Compound  Space group  Case  Theory  Remark  Result  experiment
hexagonal Gd2O3  P-3m1  -3.6% biaxial strain in the (10-10) plane  DFT (r2SCAN)  without LO-TO splitting  highest phonon wavenumber at q = 0 (without LO–TO splitting) 497 cm^-1  unstrained Gd2O3 (Ia-3): highest zone-centre phonon = 569 cm⁻¹ (powder, Raman)
tetragonal CuAuZnSnSe4  I-4  -  hybrid DFT (HSE06)  -  conduction-band effective mass 0.05 m_e  -
orthorhombic CaRu2P2  Fmmm  -  HSE12s  -  calculated bandgap energy 0.00 eV  -
rhombohedral YCd2NbO6  R3  -  DFT (r2SCAN)  -  ε(0) 24.9  -
cubic NbPtCu4  F-43m  ε_biax = +0.8% in the (110) plane  DFT (r2SCAN)  -  wavenumber of the lowest-lying optical phonon at the Brillouin zone centre (negative if imaginary) 97.30 cm^-1  -
tetragonal RhPd2Sn  P4/mmm  -  MACE-MPA-0 (machine-learned potential)  -  G_Hill 62.01 GPa; VRH Young's modulus 163.8 GPa; single-crystal elastic constant C11 204.7 GPa; single-crystal elastic constant C12 139.1 GPa; single-crystal elastic constant C13 114.7 GPa; single-crystal elastic constant C33 223.4 GPa  -
tetragonal GaAl2BN4  I-42m  3 GPa  DFT-PBEsol  -  long-wavelength index of refraction (isotropic average) 2.278; double refraction (ne − no) -0.050  -
orthorhombic RaAlInTe4  I222  +2.4% strain applied along the [100] axis  DFT (r2SCAN)  -  calculated smallest valence-to-conduction band gap at the same k-point 1.780 eV  -
cubic Ba2MgSeO6  Fm-3m  -  hybrid DFT (HSE06)  -  calculated smallest valence-to-conduction band gap at the same k-point 2.886 eV; G_Hill 77.22 GPa; VRH Young's modulus 193.2 GPa; single-crystal elastic constant C11 190.4 GPa; single-crystal elastic constant C12 98.74 GPa; single-crystal elastic constant C44 109.5 GPa  -
AlB2-type ZrB2  P6/mmm  -2.4% uniaxial strain along [1-100]  SevenNet-l3i5 (machine-learned potential)  -  atomic volume 10.2 Å³ per atom  unstrained ZrB2 (P6/mmm): volume = 10.18 Å³/atom (diffraction)
monoclinic ordered Pb2SnSe0.5S0.5Te2  C2  -  DFT (r2SCAN)  -  heat of formation -0.46 eV per atom  -
trigonal MgBe5S2Te4  P3m1  -1.5% strain applied along the [0001] axis  DFT (r2SCAN)  -  strain energy Es 1.986 meV/atom; σ (uniaxial, tension positive) -2.001 GPa  -
triclinic Ru3As2P10  P1  -  DFT-PBEsol  -  conduction-band effective mass 0.44 m_e  -
trigonal Ca2In2S5  P-3m1  +1.6% biaxial strain parallel to (0001), zero out-of-plane strain  rVV10  without LO-TO splitting  highest phonon wavenumber at q = 0 (without LO–TO splitting) 381 cm^-1  -
monoclinic trihafnium tetranitride  C2/m  -  DFT-PBEsol  -  heat of formation -1.84 eV per atom  -
orthorhombic CaCu2Si2N  Fmmm  -  DFT (LDA)  -  atomic volume 14.1 Å³ per atom  -
tetragonal CaMg2Pd3  P4/mmm  in the CaMg2Ag3 lattice  optPBE-vdW  -  wavenumber of the lowest-lying optical phonon at the Brillouin zone centre (negative if imaginary) 54.71 cm^-1  -
monoclinic tungstia  P2_1/c  -  hybrid DFT (HSE06)  -  heat of formation -2.12 eV per atom  WO3 (monoclinic, P21/c): formation enthalpy = -842.7 kJ/mol, or -2.184 eV/atom (298 K)
monoclinic Rh2Co3Ni  C2/m  -1% strain applied along the [001] axis  DFT (r2SCAN)  -  wavenumber of the lowest-lying optical phonon at the Brillouin zone centre (negative if imaginary) 121.2 cm^-1  -
tetragonal In2GaP2Sb  I-4m2  2 GPa  DFT (LDA)  doubtful: the gap is so narrow that the bands may be crossed or inverted  calculated smallest valence-to-conduction band gap at the same k-point 0.069 eV  -
10H-zinc monosulfide  -  ε_biax = -2.4% in the (0001) plane  r2SCAN+D3(BJ)-ATM  -  atomic volume 18.7 Å³ per atom  unstrained ZnS (10-layer polytype, P63mc): volume = 19.76 Å³/atom (diffraction)
PtS  P42/m  +0.75% biaxial strain in the (001) plane  HISS+SOC  -  calculated bandgap energy 1.88 eV  unstrained PtS (tetragonal, B17, P42/mmc): optical gap = 0.8 eV (polycrystal)
tetragonal TiSnTe4  I-4  -  MS2  -  calculated bandgap energy 0.22 eV  -
BaSrMgWO6  F-43m  at 7.5 GPa  DFT-PBEsol  -  wavenumber of the lowest-lying optical phonon at the Brillouin zone centre (negative if imaginary) -71.46 cm^-1  -